Calculated properties

Ni3Sn (P63/mmc), +1.6% biaxial strain in the (0001) plane / PBEsol / density of states within about 0.2 eV of the Fermi level: 0.633 states/eV per atom / energy relative to the unstrained cell: 6.400 meV/atom / mean in-plane stress, positive in tension: 4.920 GPa
NbW3 (Immm, No. 71), at a pressure of 6 GPa / r2SCAN (remark: without LO-TO splitting) / highest zone-center phonon frequency: 273 cm-1
Rb2MoCl4Br2 (I4/mmm) / PET-OMat-S (machine-learned potential) (remark: without LO-TO splitting) / highest zone-center phonon frequency: 302 cm-1
In4Al2As3Sb3 (P3m1, No. 156) / PBEsol / shear modulus (Hill average): 23.95 GPa / Young's modulus (Hill average): 62.14 GPa / elastic constant C11: 84.91 GPa / elastic constant C12: 35.35 GPa / elastic constant C13: 30.04 GPa / elastic constant C33: 99.42 GPa
LiZn2GaO4 (I-42m, No. 121) / HSE06 / theoretical band gap: 3.56 eV
BePbSn2Te4 (P2/m, No. 10) / PBEsol / volume: 28.6 Å³/atom
NbMo5 (Cmmm) / WC / lowest optical phonon at the zone centre (negative if imaginary): 163.4 cm⁻¹
SrSnSO6 (P312, No. 149) / LDA / mean electronic relative permittivity: 3.456 / long-wavelength refractive index (mean over directions): 1.859 / birefringence (extraordinary less ordinary index): -0.168
AgGaSn (Fmmm, No. 69) / PBEsol (remark: without LO-TO splitting) / highest zone-center phonon frequency: 187 cm-1
Zr3Te (Pm-3n, No. 223) / PBEsol (remark: without LO-TO splitting) / highest zone-center phonon frequency: 201 cm-1
TaRuPtNi (Pmmm, No. 47) / HISS / density of states within about 0.2 eV of the Fermi level: 0.561 states/eV per atom / mean Fermi velocity: 3.748 10⁵ m/s
InGa2Bi3 (I-4m2, No. 119) / BLYP / formation energy: -0.09 eV/atom
TaRuRh2 (P4/mmm) / PBEsol / elastic Debye temperature: 464.8 K
tin monocarbide (P42/mnm, No. 136), +1% [001] uniaxial strain / HSE06 (remark: doubtful: the pseudopotential, basis or grid may have caused an error) / theoretical band gap: 2.48 eV
CuAg (P-6m2, No. 187) / r2SCAN / lowest optical phonon at the zone centre (negative if imaginary): 89.78 cm⁻¹ / resistivity from phonons at 300 K (in the basal plane): 3.941 μΩ cm / resistivity from phonons at 300 K (along c): 3.948 μΩ cm / electron-phonon coupling constant λ: 0.268 / electrons' mean free path at 300 K: 20.91 nm
Pb2CaS3 (P-3m1) / TASK / hole mass (harmonic mean over directions): 0.287 m_e
Ti4CuZn (P4/mmm, No. 123) / r2SCAN / resistivity from phonons at 300 K (in the basal plane): 51.14 μΩ cm / resistivity from phonons at 300 K (along c): 74.37 μΩ cm / electron-phonon coupling constant λ: 0.452 / electrons' mean free path at 300 K: 3.231 nm
TaRhPtZn (I-4m2, No. 119) / HSE06 / density of states within about 0.2 eV of the Fermi level: 0.099 states/eV per atom / shear modulus (Hill average): 93.04 GPa / Young's modulus (Hill average): 247.4 GPa / elastic constant C11: 294.5 GPa / elastic constant C12: 219.4 GPa / elastic constant C13: 189.2 GPa
yttrium nickel borocarbide (I4/mmm, No. 139), +2.4% (100) biaxial strain, out-of-plane dimension fixed / r2SCAN / electron-phonon coupling constant λ: 1.102 / electrons' mean free path at 300 K: 2.865 nm
tritin tetranitride (R-3m, No. 166) / HSE06 / theoretical band gap: 1.26 eV; vs measured: Sn3N4 (γ, spinel, Fd-3m): band gap = 1.55 eV
Cu2AlBS4 (I-4), +1.6% biaxial strain in the (001) plane / HSE06 / volume: 16.6 Å³/atom
Sc2InAlN4 (P2/m, No. 10) / PBEsol (remark: doubtful: two programs disagree under PBEsol) / hole mass (harmonic mean over directions): 0.842 m_e
TiIrGe (F-43m, No. 216) / rSCAN / theoretical band gap: 0.00 eV; vs measured: TiIrGe (Pnma): band gap = 0 eV (a metal, no gap)
ZrHf2W (P4/mmm) / r2SCAN / density of states within about 0.2 eV of the Fermi level: 1.403 states/eV per atom / mean Fermi velocity: 3.676 10⁵ m/s / Drude plasma energy (mean over directions): 5.555 eV / Drude plasma energy (in the basal plane): 6.160 eV / Drude plasma energy (along c): 4.084 eV / resistivity times mean free path, ρλ (mean over directions): 6.754 10⁻¹⁶ Ω m²
NbRh2 (Fd-3m, No. 227) / PBEsol / formation energy: -0.18 eV/atom
SnMn2S6 (P-3m1), on the lattice of TiMn2S6 / r2SCAN / net magnetic moment: 0.67 μB/atom
CaHfNbIr2 (I-4m2, No. 119) / LDA / density of states within about 0.2 eV of the Fermi level: 0.574 states/eV per atom
GeSb2Se4 (R-3m) / rVV10 / volume: 26.9 Å³/atom
ZrSn2S4Se2 (P3m1, No. 156), -3% [11-20] uniaxial strain / HSE06+D3(BJ) / volume: 22.1 Å³/atom
MoN2 (P-6m2), -3% biaxial strain in the (0001) plane / PET-MAD-S 1.6 (machine-learned potential) / volume: 8.8 Å³/atom
AgCu2SiS4 (I-42m, No. 121) / TM / theoretical band gap: 0.00 eV
Zn6Te5S (Cm, No. 8), (001) in-plane biaxial strain of +2% / PBEsol+D3 / theoretical smallest direct gap: 0.421 eV